Simulation summary

- Ti12O23 (C2/m): DFT (PBEsol) G 64 GPa, Young's modulus 172 GPa
- BaCdSiTe₄ (P4/nbm): r2SCAN+rVV10 bulk modulus B0 22 GPa
- Lu₁₁AgTa₄O₂₈ (C2): r2SCANh cell volume per atom 12.7 Å^3/atom
- wadeite-type Rb₂TiSi₃O₉: HSE06 hybrid DFT cell volume per atom 13.8 Å^3/atom; vs lab value: volume 13.65 Å³/atom (diffraction)
- AlB₁₂C₆N₁₀ (Amm2), neutral vacant N site, μ_N at the N-rich limit: r2SCAN meta-GGA E_f 7.60 eV
- Dy₄O₅S (P2/m): G₀W₀@r2SCAN, before the exciton (remark: 4f levels left out) calculated G0W0 band gap without excitonic effects 4.02 eV
- Mg₄In₄SiTe₁₂ (C2): r2SCAN+rVV10 density ρ 4.82 g/cm3, energy above the convex hull of competing phases 49 meV/atom, crystal binding energy relative to isolated atoms 3.08 eV atom⁻¹
- Ta₄Pt₄In₃Ga (P4̄3m): r2SCAN+rVV10 cell volume per atom 19.4 Å^3/atom
- Zn₁₄InGa₃O₂₀ (P2/m): r2SCAN meta-GGA cell volume per atom 11.6 Å^3/atom
- ScRh₃Ge₂ (Imma): DFT-LDA cell volume per atom 15.7 Å^3/atom
- Mg20Sb13 (C2/m): r2SCAN+rVV10 G 10 GPa, Young's modulus 28 GPa
- ilmenite cadmium metastannate (R3̄): HSE06 hybrid DFT calculated E_gap 2.78 eV; vs lab value: band gap 3.07 eV (ilmenite)
- C14 Nb₂Ni₃Si: DFT (PBEsol) G 113 GPa, Young's modulus 291 GPa
- iridium trioxide (IrO₃) (R3̄c), neutral vacant O site: r2SCAN meta-GGA ΔM_tot per vacancy 0.00 μB
- FeCo₂Ga₄ (I4/mmm): r2SCAN meta-GGA cell volume per atom 13.3 Å^3/atom
- Bi₃₁MoAs₁₆SeS₃₁ (Pm): r2SCAN+rVV10 density ρ 7.16 g/cm3, energy above the convex hull of competing phases 42 meV/atom, crystal binding energy relative to isolated atoms 3.19 eV atom⁻¹
- Bi₂CdO₆ (P321): r2SCAN meta-GGA G 42 GPa, Young's modulus 113 GPa
- Lu2Si2O7 (P43212): r2SCAN meta-GGA G 82 GPa, Young's modulus 212 GPa; vs lab value: Lu2Si2O7 (beta (type C), C2/m): Young's modulus 198 GPa (ceramic, 300 K, nanoindentation)
- CuBeGePN₄ (I4̄): r2SCAN meta-GGA E_f -0.51 eV atom⁻¹
- KNaGa₂Ti₄O₁₂ (P2₁/m): r2SCAN+rVV10 density ρ 3.92 g/cm3, energy above the convex hull of competing phases 45 meV/atom
- Ti2O2(SO4)(OH)2·2H2O (C2/c): r2SCAN meta-GGA E_f -1.76 eV atom⁻¹
- Tm₂Te₂Se (R3̄m): r2SCAN meta-GGA density ρ 7.00 g/cm3, energy above the convex hull of competing phases 105 meV/atom
- HoWO₄Cl (C2/m), substitutional F impurity at the O site: the study of a defect in HSE06 (on r2SCAN's structures) (remark: 4f levels left out) HSE06 donor transition level of the dopant below the conduction-band minimum 1.35 eV, HSE06 defect acceptor level above the VBM 3.95 eV, min(ET − EV, EC − ET) for the deepest defect level in HSE06 1.35 eV
- L21 Co₂TiSn, (1 1 0) surface plane: r2SCAN meta-GGA (remark: on (110), with the saddle 0.37 eV below the gas) energy barrier for dissociating gaseous NH₃ on the surface (r²SCAN) 0.00 eV
- Ti₄Si₂N₃ (P6₃/mmc): r2SCAN meta-GGA density ρ 4.63 g/cm3, energy above the convex hull of competing phases 87 meV/atom, crystal binding energy relative to isolated atoms 6.11 eV atom⁻¹, electronic DOS g(EF) 0.44 per eV per atom
- Ag₄Cd₂Al₃ (R3̄m): DFT (PBEsol) magnetic moment per atom 0.00 μB per atom
- ScSn₃ (Cmcm): r2SCAN meta-GGA E_f -0.33 eV atom⁻¹
- Sc₄RhSn₄ (C2/m): r2SCAN meta-GGA E_f -0.71 eV atom⁻¹
- Nb₃MoMnBeSi₂ (C2/m): r2SCAN meta-GGA cell volume per atom 14.4 Å^3/atom
- GaAl3Te6 (Pm): r2SCAN+rVV10 cell volume per atom 33.1 Å^3/atom
- Li₂WMoAl₄ (P4/mmm): r2SCAN meta-GGA maximum on-site magnetic moment 0.83 μB, μ0M 0.02 T, magnitude of the spin polarization at the Fermi level 15 %
- CaY₆TcSi₈O₂₈ (P1), (0 1 1̄) surface plane: r2SCAN meta-GGA (remark: may be polar) γ_surf 1.23 J m⁻²